Calculated properties

NiTaB (Pnma, No. 62) was studied in DFT-r2SCAN, where its B_0 equals 291 GPa.
AlB2-type MnB2 (P6/mmm) was studied in DFT-r2SCAN, where its direction-averaged CLTE at 300 K (full QHA with r2SCAN) equals 8.5 ppm/K and its percentage of the positive CTE contribution offset by negative-Grüneisen modes at 300 K (r2SCAN) equals 0.00 %. Experiment gives it a linear thermal expansion coefficient of 5.1 10⁻⁶/K (in the basal plane, 300 K, high-temperature X-ray powder diffraction).
Within r2SCAN+rVV10, Bi2Ge3Te6 (Cm, No. 8) is found to have a ρ of 6.93 g/cm3 and a cohesive energy of 3.07 eV atom⁻¹. In the lab, Bi2Ge3Te6 (trigonal, R-3m) shows a density of 7.111 g/cm³ (X-ray density).
Within r2SCAN+U, Nb6V3O11 (P1) is found to have a volume of 11.8 Å³/atom.
Within DFT-HSE06, TlRh2Zr2Li2Sb (I-42d, No. 122) is found to have a computed VBM–CBM gap of 1.57 eV.
Within r2SCAN, from the optical spectrum, YLa2Po3 (P-3m1, No. 164) is found to have an intraband plasma energy ħω_p of 4.40 eV.
Sc3C4 (P4/m, No. 83) was studied in a learned potential, harmonic, on a structure that the potential relaxed and DFT didn't, where its wavenumber of the lowest-lying q = 0 optical phonon computed with an ML potential (negative for an unstable mode) equals 68 1/cm, its maximum phonon frequency at Γ from a machine-learned interatomic potential (no NAC) equals 1727 1/cm, its lowest phonon frequency at cell-doubling wavevectors from a machine-learning potential (negative if imaginary) equals 39 1/cm, its wavenumber of the largest imaginary mode from a machine-learned force field (written as negative, 0 if absent) equals 0 1/cm, its upper limit of the phonon spectrum predicted by an ML potential equals 1728 1/cm and its first moment of the normalised phonon DOS from a machine-learned potential equals 444 1/cm.
Within DFT-r2SCAN, TaHfBa2O6 (Fm-3m, No. 225) is found to have a formation energy of -3.38 eV atom⁻¹.
V2TiCrRbO8 (Cm, No. 8) was studied in r2SCAN+U, where its MFP above which phonons contribute half of κ_L at 300 K from the Boltzmann transport equation with r²SCAN+U equals 27.6 nm and its four-phonon contribution to the total scattering rate of heat-carrying phonons at 300 K (BTE, r2SCAN+U) equals 10.7 %.
WHfSrKO6 (F-43m, No. 216) was studied in r2SCAN+rVV10, where its formation energy equals -3.01 eV atom⁻¹.
sodium iodate(110) (Pnma, No. 62) was studied in DFT-r2SCAN, where its ionization potential (IP) equals 6.63 eV.
Within DFT-r2SCAN, Ir2BaAs2 (I4/mmm, No. 139) is found to have a B_0 of 96 GPa.